{"formula": "AlInSc₂O₆", "sg": "R3", "case": "+2% biaxial strain in the (0001) plane, other dimensions held", "xc": "HSE06 hybrid DFT", "calculated Eg (direct) [eV]": 5.293}
{"formula": "AlCl3", "sg": "C2/m", "case": "-2.25% biaxial strain in the (001) plane", "xc": "PBE+D3(BJ)", "atomic volume [Å^3/atom]": 21, "measured": "unstrained AlCl3 (C2/m): volume 22.09 Å³/atom (diffraction)"}
{"formula": "Sn₆CuAg₅", "sg": "P3̄m1", "xc": "r2SCAN meta-GGA", "atomic volume [Å^3/atom]": 22}
{"formula": "Ni₃Fe₄", "sg": "Immm", "xc": "SevenNet-l3i5 (machine-learned potential)", "shear modulus (VRH average) [GPa]": 47.95, "isotropic Young's modulus in the Voigt–Reuss–Hill (VRH) scheme [GPa]": 130.2}
{"formula": "Sr3ZrTi2O9", "sg": "P4/mmm", "xc": "SevenNet-0 (machine-learned potential)", "remark": "without LO-TO splitting", "highest-frequency Γ mode without LO–TO splitting [cm^-1]": 753}
{"formula": "Li₆CS", "sg": "P6̄m2", "case": "+3% biaxial strain in the (0001) plane, other dimensions held", "xc": "PET-OMat-S (machine-learned potential)", "strain energy [meV per atom]": 7.615, "mean in-plane stress (negative in compression) [GPa]": 3.086}
{"formula": "Ga₃P₂As", "sg": "P3m1", "xc": "GGA-PBEsol", "remark": "doubtful", "static dielectric constant ε0": 14}
{"formula": "Ga₂InN₃", "sg": "I4̄m2", "case": "-2% uniaxial strain along [001]", "xc": "GGA-PBEsol", "atomic volume [Å^3/atom]": 13}
{"formula": "V₂Ca₂O₅", "sg": "Pbam", "case": "+2.4% uniaxial strain along [100], other dimensions held", "xc": "GGA-PBE", "remark": "not the ground state", "magnetization M [μB per atom]": 0.4}
{"formula": "ZnCoPb₂S₄", "sg": "P4/mmm", "case": "at 3 GPa", "xc": "WC", "magnetization M [μB per atom]": 0.2}
{"formula": "Sn₂LiC₄", "sg": "Amm2", "xc": "GGA-PBE", "calculated band gap [eV]": 0.0}
{"formula": "chalcopyrite LiInTe2", "sg": "I-42d", "case": "+4.5% biaxial strain in the (001) plane", "xc": "HSE06 hybrid DFT", "calculated Eg (direct) [eV]": 2.031, "measured": "unstrained LiInTe2 (chalcopyrite, I-42d): band gap 1.46 eV"}
{"formula": "B₂PN", "sg": "P4̄m2", "xc": "GFN1-xTB (tight binding)", "transverse elastic wave velocity in the polycrystal [km s⁻¹]": 7.823, "θD from elastic constants [K]": 1240}
{"formula": "TiSiC₂", "sg": "R3m", "xc": "GGA-PBEsol", "calculated Eg (direct) [eV]": 1.360}
{"formula": "AgCaO₂", "sg": "Cmme", "case": "+2.4% uniaxial strain along [001], other dimensions held", "xc": "GGA-PBEsol", "D(E) averaged from about 0.2 eV below to about 0.2 eV above EF [states/eV per atom]": 0.181, "strain energy [meV per atom]": 2.935, "applied uniaxial stress (σ > 0 for tension) [GPa]": 3.357}
{"formula": "rock-salt tin carbide", "xc": "WC", "D(E) averaged from about 0.2 eV below to about 0.2 eV above EF [states/eV per atom]": 0.426, "mean Fermi speed [10⁵ m/s]": 6.614}